Calculated properties

| crystal | space group | case | theory | remark | result | experiment |
|---|---|---|---|---|---|---|
| ordered Cd₀.₂₅Zn₀.₇₅S | Amm2, No. 38 | - | SevenNet-l3i5 (machine-learned potential) | - | ΔE_f -0.7 eV per atom | - |
| CsKPdBr₄ | Pmmm, No. 47 | neutral point defect V_K, 28-atom cell, chemical potentials of the pure elements | PET-OMat-S+D3(BJ) (machine-learned potential) | - | energy of formation 4.1 eV | - |
| 1T-titanium(IV) selenide | P3̄m1, No. 164 | neutral point defect Fᵢ, cell size N_atoms = 27 | r²SCAN+D3(BJ) | - | DOS within ~0.4 eV of E_F 0.201 states/eV per atom | - |
| Mg₂ZnO₃ | P3̄m1, No. 164 | point defect N_O (next to 3 Mg and 3 Zn), +3% biaxial strain in the (0001) plane (cubic {111}), 1 in 12 substituted | SevenNet-0 (machine-learned potential) | - | energy of substitution 4.4 eV | - |
| Rh₃Co₂Al₅ | C2/m, No. 12 | (100) surface plane, 6.0 Å thin film | r²SCAN | - | DOS within ~0.2 eV of E_F 0.548 states/eV per atom | - |
| ordered Sr₀.₅Ca₀.₅Si₂ | P2/c, No. 13 | - | PET-OMAD-S (machine-learned potential) | - | average volume per atom 21 Å^3/atom | - |
| vacancy-ordered double perovskite cesium hexachlorostannate(IV) | - | (110) surface plane, 14.6 Å thin film | r²SCAN | - | E_vac − E_CBM 4.3 eV | - |
| CsBaSb₄ | Pm, No. 6 | neutral point defect V_Ba, cell size N_atoms = 36 | LDA | - | DOS within ~0.4 eV of E_F 0.412 states/eV per atom | - |
| ordered Cd₀.₅Zn₀.₅Te | P3m1, No. 156 | (112̄0) surface plane, 4.5 Å thin film | HSE06@PBE | - | E_vac − E_CBM 3.0 eV | - |
| ordered Mg₀.₅Zn₀.₅Se | P6₃mc, No. 186 | - | PBE+D3 | doubtful: it includes the strain energy of another functional's geometry | ΔE_f -1.0 eV per atom | - |
| ordered Sn₀.₅Ge₀.₅S | Pmc2₁, No. 26 | two-dimensional crystal, layer count 1 | PBE0@PBE | - | calculated E_g (direct) 3.016 eV | - |
| hexagonal close-packed magnesium metal | - | (0001) surface plane, 15.4 Å thin film | LDA | doubtful: it includes the strain energy of another functional's geometry | surface energy per unit area 0.6 J m-2 | Mg (P63/mmc): mean surface energy 0.79 J/m² |
| ordered Sc₀.₅In₀.₅N | Pmmn, No. 59 | - | LDA | - | m_h* (harmonic average over directions) 0.549 m₀ | - |
| In₅GaAl₂N₈ | Pm, No. 6 | - | MACE-MPA-0 (machine-learned potential) | - | enthalpy of mixing ΔH_mix from the Pmc21 end members Ga₃AlN₄ and In₃AlN₄ 8.568 meV/atom | - |
| KTiPBr₂ | P6̄m2, No. 187 | point defect Sn_P, 1/7 substitution | PBEsol | - | DOS within ~0.4 eV of E_F 0.201 states/eV per atom | - |
| wurtzite ZnTe | P63mc | Bi substituting for Te, 1 in 18 | PBEsol | - | calculated width of the largest electronic gap close to E_F 0.990 eV; calculated HOMO-LUMO energy gap ΔE_HL 0.000 eV | ZnTe (P63mc): band gap 2.3 eV (nanostructure, micro-photoluminescence of single nanowires at room temperature) |